First-principles data

1. anatase TiO$_{2}$ supercell of 8 formula units with 1 La substituting for Ti and 1 Cl for O, most stable of the configurations considered, cell and ions relaxed without stress, Cm (No. 8), a ≤ b along the ideal anatase axes: r2SCAN+rVV10 (remark: not checked against measurements; the anatase cell is partly reconstructed; its symmetry isn't settled) lattice constant a 3.740 Å, lattice constant b 4.216 Å, lattice constant c 9.897 Å, volume per formula unit 38.91 Å³, largest deviation of a cell angle from 90° 4.2 degrees
2. GdScO$_{3}$ perovskite, biaxially strained (001) film, ε = +2%, space group P21/m, pseudo-cubic frame with a ≤ b: DFT (LDA) (remark: not checked against measurements) lattice constant a 3.982 Å, lattice constant b 3.982 Å, lattice constant c 3.849 Å, volume per formula unit 60.94 Å³, mean bond angle at the anions that join octahedra 141.0 degrees, largest deviation of a cell angle from 90° 3.1 degrees
3. layered hexagonal (held flat) AlN with Sc on 25% of the cation sites, with the dopants filling adjacent basal planes in turn, stress-free, Al36Sc12N48 cell: DFT (LDA) lattice constant a 3.409 Å, lattice constant c 4.144 Å
4. (Zn, Ta) co-doped layered hexagonal GaN with 4.17% Zn and 2.08% Ta on the cation sites, layers held flat, 0 GPa, Ga$_{45}$Zn$_{2}$TaN$_{48}$ quasirandom supercell, single configuration: DFT-r2SCAN (remark: not checked against measurements) lattice constant a 3.309 Å, lattice constant c 4.759 Å
5. Ni2ZrAl [Fm-3m]: RPBE (remark: the lattice has imaginary phonons at 295 K in one or more functionals) lattice constant a 6.176 Å; vs measured: a = 6.12 Å
6. wz-ZnO with Al and compensating vacancies on 8.33% and 4.17% of the cation lattice sites, respectively, 0 GPa, Zn$_{42}$Al$_{4}$O$_{48}$ quasirandom supercell, single configuration: DFT-HSE06 (remark: not checked against measurements) lattice constant a 3.239 Å, lattice constant c 5.178 Å
7. Zn-Mo codoped zincblende GaN with 6.25% and 2.08% of the cations replaced, respectively, 0 GPa, Ga$_{44}$Zn$_{3}$MoN$_{48}$ quasirandom supercell, single configuration: DFT-PBEsol (remark: not checked against measurements) lattice constant a 4.509 Å
8. rocksalt HfN [Fm$\bar{3}$m, #225]: RPBE lattice constant a 4.575 Å; vs measured: a = 4.525 Å
9. ZB GaN containing 16.7% dysprosium (cation basis), 0 GPa, Ga$_{40}$Dy$_{8}$N$_{48}$ quasirandom supercell, single configuration: DFT-r2SCAN (remark: not checked against measurements) lattice constant a 4.624 Å
10. polar Pca2₁ phase of HfO$_{2}$ with 6.25 cat.% Sc and compensating vacancies on 1.56% of O sites, 0 GPa, Hf$_{30}$Sc$_{2}$O$_{63}$ quasirandom supercell, single configuration: DFT-HSE06 (remark: not checked against measurements) lattice constant a 5.238 Å, lattice constant b 5.034 Å, lattice constant c 5.072 Å
11. 6R-CaSi$_{2}$: DFT-r2SCAN lattice constant a 3.8689 Å, lattice constant c 30.3223 Å; vs measured: a = 3.855, c = 30.6 Å (C12)
12. rock salt GaN with Er on 4.17% of the cation sites, stress-free, one quasi-random Ga46Er2N48 cell: r2SCAN+rVV10 (remark: not checked against measurements) lattice constant a 4.244 Å